DFT results

Li2MgSi (F-43m), neutral Mg vacancy, 64-atom cell by LAK (remark: doubtful: the moment doesn't fit the electron count, so bands are partly filled on this k-mesh) => net magnetic moment of the simulation cell (spin only) 1.75 Bohr magnetons, maximum local spin moment 0.053 Bohr magnetons
N6Nb4VZr (R3), Nb_Zr× defect, 48 atoms per supercell by r²SCAN => DOS within ~0.4 eV of E_F 0.302 states/eV per atom
Cs2Pb2Se4Sr (C2/m) by PBEsol => average volume per atom 35.3 Å³/atom
InPt2Sn3Sr2(010) (Cm), thickness t = 8.9 Å by PBEsol => γ_surf 0.94 J m-2
Ca2Cu4Ge3Zn (P-4m2), C_i× defect, 30 atoms per supercell by vdW-DF2 => DOS within ~0.4 eV of E_F 0.377 states/eV per atom
AuSnSb2 (I-42d), (110) surface, 4.5 Å film by HSE06 (remark: doubtful: it includes the strain energy of another functional's geometry) => γ_surf 0.43 J m-2
Al2Ni3Ru2Si3 (Amm2) by LDA => DOS within ~0.4 eV of E_F 0.316 states/eV per atom
BaGaPd2 (P6_3/mmc) by PBEsol => lowest optical phonon frequency at Γ (imaginary shown as negative) 25.17 1/cm
Ge9SiSn6 (Cm), Vac_Ge× defect (site 9 of 9), 32 atoms per supercell by BEEF-vdW => DOS within ~0.4 eV of E_F 0.238 states/eV per atom
CoNi2Zn (R-3m) by r²SCAN => calculated band gap 0.00 eV
CoPt2Zr, (100)-oriented film, ~8 Å thick ({110} of the parent tetragonal lattice) by PBEsol => magnetic moment 0.30 μ_B/atom
beta-SbO2 (C2/c) by PET-OMat-S (machine-learned potential) => average volume per atom 13.4 Å³/atom; vs lab value: volume 12.66 Å³/atom (diffraction)
Mg5Ag4Cu (P4/mmm), (101) surface, 12.6 Å film by r²SCAN => electron work function 3.72 eV
Ag2CaGa(100) (Pnma), thickness t = 11.6 Å by HSE06 (remark: doubtful) => DOS within ~0.2 eV of E_F 0.345 states/eV per atom
Cs2STe2Zn2 (C2/m) by PBEsol => B_0 21 GPa
ZrAgZnSn (Pmmm), Hf substituting for Zr, 1 in 8 by PBEsol => DOS within ~0.4 eV of E_F 0.356 states/eV per atom
Pt2S3Se (P2_1/m), atomically thin sheet, 2L by sX-LDA (remark: doubtful: this k-mesh is coarse for a metal) => valence band maximum below the vacuum level 6.02 eV
Ru5RhPt2 (P3m1), (11-20) surface, 5.4 Å film by LDA => DOS within ~0.2 eV of E_F 1.493 states/eV per atom
BaPdO3 (C2/m) by HSE06 => calculated band gap 3.33 eV
CsFI (I4/mmm) by r²SCAN => calculated band gap 2.14 eV
Ca3Nb3Ir6AlZn2 (F222) by MACE-MPA-0 (machine-learned potential) => E_form -0.48 eV/atom
Ag10HfTi (I4/mmm) by optB88-vdW (remark: doubtful: it includes the strain energy of another functional's geometry) => E_form 0.03 eV/atom
Al3RhRu3Ti (P4mm) by PBEsol => lowest optical phonon frequency at Γ (imaginary shown as negative) 94.62 1/cm
AgIrMo5Ti (Pmm2), Au_Ag defect, 1 of 4 replaced by PBEsol => substitution energy -0.96 eV
SnTiZr (P-62m) by PET-MAD-S 1.6 (machine-learned potential) => VRH shear modulus G 46.76 GPa, Young's modulus (Voigt–Reuss–Hill average) 122.1 GPa, single-crystal elastic constant C11 161.4 GPa, single-crystal elastic constant C12 74.13 GPa, single-crystal elastic constant C13 84.25 GPa, single-crystal elastic constant C33 133.7 GPa
AgNCO (P21/m), As substituting for Ag, 1 in 8 by r²SCAN+rVV10 => unit cell dimension a 3.216 Å, b-axis length 6.196 Å, unit-cell edge length c 5.771 Å, average distance from the dopant site to its 2 nearest neighbors 2.189 Å, lattice volume change on a per-atom basis 2.514 %
AlSc4Zn3 (R-3m), Zn_Sc× defect (8-fold site), 32-atom simulation cell, with respect to the elemental phases by HSE06 (remark: doubtful: it includes the strain energy of another functional's geometry) => E_form 0.95 eV
LiLuTe2 (R-3m) by LDA => calculated lowest direct band-gap energy E_dir 2.148 eV
ZrCu2Sn (P63/mmc), (10-10) surface, 11.1 Å film by r²SCAN => DOS within ~0.2 eV of E_F 0.351 states/eV per atom
Cd7S3Se2Te2 (Imm2) by r²SCAN => unit cell dimension a 4.346 Å, b-axis length 30.51 Å, unit-cell edge length c 6.105 Å
Nb5Ni2V (P-4m2) by PBEsol => calculated band gap 0.00 eV
Ag4SiO4 (silver orthosilicate) (P4_2/n) by vdW-DF-cx => calculated largest energy gap near the Fermi level 0.715 eV, calculated occupied-unoccupied gap 0.715 eV